Simulation summary

Crystal, Space group, Case, Theory, Result, expt.
Fe2Pt2Ni3, Cmmm, +0.5% uniaxial strain along [100], PBEsol, lattice constant a 3.862 Å; lattice constant b 17.16 Å; lattice constant c 2.589 Å; density 13.12 g/cm³; mean distance to the nearest neighbour 2.426 Å; shortest distance from Pt to its first shell of neighbours 2.521 Å, -
GaIn7S4Se4, "P3m1, No. 156", -, HSE06+D3, lattice constant a 3.911 Å; lattice constant c 33.73 Å; density 4.896 g/cm³; mean distance to the nearest neighbour 2.557 Å; shortest distance from Se to its first shell of neighbours 2.610 Å; longest distance from Se to its first shell of neighbours 2.613 Å, -
Cu4EuP3, "P4/mmm, No. 123", -, PBEsol, lattice constant a 3.956 Å; lattice constant c 7.384 Å; density 7.172 g/cm³; mean distance to the nearest neighbour 2.410 Å, "a = 4.058, c = 7.44 Å (293 K, diffraction)"
Pt3Se7TaTe, "Pm, No. 6", -, rVV10, lattice constant a 5.806 Å; lattice constant b 3.767 Å; lattice constant c 12.88 Å; density 8.532 g/cm³; mean distance to the nearest neighbour 2.573 Å; β of the conventional cell 91.22 °, -
InAlPAs, Pmm2, +3% uniaxial strain along [001], PBEsol, lattice constant a 4.028 Å; lattice constant b 4.053 Å; lattice constant c 5.944 Å; density 4.239 g/cm³; mean distance to the nearest neighbour 2.459 Å; shortest distance from In to its first shell of neighbours 2.553 Å, -
Bi8Te3, "R-3m, No. 166", -1% biaxial strain in the (0001) plane, r²SCAN, lattice constant a 4.455 Å; lattice constant c 69.10 Å; density 8.619 g/cm³; mean distance to the nearest neighbour 3.082 Å; shortest distance from Bi to its first shell of neighbours 3.048 Å; longest distance from Bi to its first shell of neighbours 3.272 Å, -
AgScSe4Zr, "Imma, No. 74", -, r²SCAN, lattice constant a 7.923 Å; lattice constant b 7.962 Å; lattice constant c 11.24 Å; density 5.247 g/cm³; mean distance to the nearest neighbour 2.630 Å, -
Cd4S3SnTe2, "R3m, No. 160", -, r2SCAN+rVV10, lattice constant a 4.072 Å; lattice constant c 49.73 Å; density 6.416 g/cm³; mean distance to the nearest neighbour 2.828 Å, -
Cr7Ta, "I4/mmm, No. 139", at 6 GPa, r²SCAN, lattice constant a 4.062 Å; lattice constant c 11.56 Å; density 9.485 g/cm³; mean distance to the nearest neighbour 2.474 Å; mean distance from the Ta site to its 8 nearest neighbours 2.530 Å, -
Mg2Ti5, "C2/m, No. 12", -, r²SCAN, lattice constant a 9.583 Å; lattice constant b 4.091 Å; lattice constant c 6.544 Å; density 3.768 g/cm³; mean distance to the nearest neighbour 2.877 Å; β of the conventional cell 98.41 °, -
ordered Sn0.375Ge0.625Te, "Cm, No. 8", -, PBEsol, lattice constant a 7.461 Å; lattice constant b 4.252 Å; lattice constant c 28.09 Å; density 6.504 g/cm³; mean distance to the nearest neighbour 2.900 Å; β of the conventional cell 94.52 °, -
As4In7P2Sb, "R3m, No. 160", at 4 GPa, r²SCAN, lattice constant a 4.235 Å; lattice constant c 72.83 Å; density 5.669 g/cm³; mean distance to the nearest neighbour 2.572 Å; shortest distance from Sb to its first shell of neighbours 2.699 Å; longest distance from Sb to its first shell of neighbours 2.767 Å, -